First-principles data

According to RPA@r2SCAN, cobalt germanide (CoGe2) [I4/mmm] has a formation energy of 0.3 eV per atom. At the HSE06 hybrid DFT level, CdHfF6 [R-3] (on the lattice of CoHfF6) shows a calculated band gap of 8.0 eV. At the DFT (PBEsol) level, Ta5Nb4 intermetallic [I4/mmm] shows a formation energy of 0.0 eV per atom. According to r2SCAN meta-GGA, tetragonal CsPbBr3 ([100] axis strained uniaxially by -1%) has a volume of 41 Å³ per atom. Experiment gives unstrained CsPbBr3 (Pnma) a volume of 39.83 Å³/atom (diffraction).